Li9La2Ge4 (C2/m), no spin by r2SCAN+rVV10 → atomic volume 19.2 Å³ per atom
NiScF6 (C2) by r2SCAN+U → atomic volume 11.7 Å³ per atom
Tl₃V₂Br₉ (P-3m1) by r2SCAN+U+rVV10 → atomic volume 29.0 Å³ per atom
Cs₂Li₂TiTe₄ (Ibam) by GGA-PBE → atomic volume 37.1 Å³ per atom
high-temperature Na₂Ti₃Cl₈ by r2SCAN+U → atomic volume 24.5 Å³ per atom; vs experiment: volume = 24.20 Å³/atom (diffraction)
MgMnCu₄H (F-43m) by r²SCAN → atomic volume 12.5 Å³ per atom
Sr3Co2RhO9 (Cm) by r2SCAN+U → atomic volume 11.9 Å³ per atom
chromium tetrafluoride (I4₁md) by r2SCAN+U → atomic volume 11.9 Å³ per atom; vs experiment: CrF4 (C2/c): volume = 12.42 Å³/atom (diffraction)
BaCu₂Te₂ (Pnma) by r2SCAN+rVV10 → atomic volume 25.3 Å³ per atom
YThMn₄ (F-43m) by r²SCAN → atomic volume 20.1 Å³ per atom
Cs₂BeAs₂ (C2/c) by HSEsol → atomic volume 31.0 Å³ per atom
TlIrSe2 (R-3m) by r2SCAN+rVV10 → atomic volume 22.7 Å³ per atom
Pa₂CoSb₄ (P-4m2) by r2SCAN+rVV10 → atomic volume 23.8 Å³ per atom
lead fluorosilicate (F-43m) by GGA-PBE → atomic volume 15.0 Å³ per atom
NaCuMn₂O₆ (R3) by r2SCAN+U → atomic volume 12.1 Å³ per atom
ThIrPd (I4/mmm) by r²SCAN → atomic volume 20.2 Å³ per atom
Ba₃FeNb₂O₉ (P-3m1) by r2SCAN+U → atomic volume 13.9 Å³ per atom
RbCr2PS (I4mm) by r²SCAN → atomic volume 22.4 Å³ per atom
BaMgPoTe (I2₁2₁2₁) by HSEsol → atomic volume 37.3 Å³ per atom
OsPS (P21/c) by GGA-PBE → atomic volume 15.6 Å³ per atom
InGaTe₂ (Cm) by r²SCAN → atomic volume 34.6 Å³ per atom
Cs₄PdPb₄Te (C2/m) by r2SCAN+rVV10 → atomic volume 42.0 Å³ per atom
SrReO2F2 (Pc) by r²SCAN → atomic volume 13.8 Å³ per atom
Ti₃Co₂Ni₂Be₅ (C2/m) by GGA-PBEsol → atomic volume 10.7 Å³ per atom
ScIrAl (Pnma) by r²SCAN → atomic volume 17.0 Å³ per atom
skutterudite LaRu₄As₁₂ by r²SCAN → atomic volume 18.4 Å³ per atom
Pb2Os(CN)4 (I4/mmm) by r²SCAN → atomic volume 22.4 Å³ per atom
Cs2CdBr4 (Ama2) by r2SCAN+rVV10 → atomic volume 40.7 Å³ per atom; vs experiment: Cs2CdBr4 (Pnma): volume = 40.60 Å³/atom (diffraction)
TlBaBr₃ (Pnma) by r2SCAN+rVV10 → atomic volume 35.4 Å³ per atom
MnGe2F6 (P42/m) by r2SCAN+U → atomic volume 21.4 Å³ per atom
YBS3 (R-3c) by r²SCAN → atomic volume 22.1 Å³ per atom
Sb₄Se₃SI₄ (Pm) by optB86b-vdW → atomic volume 31.2 Å³ per atom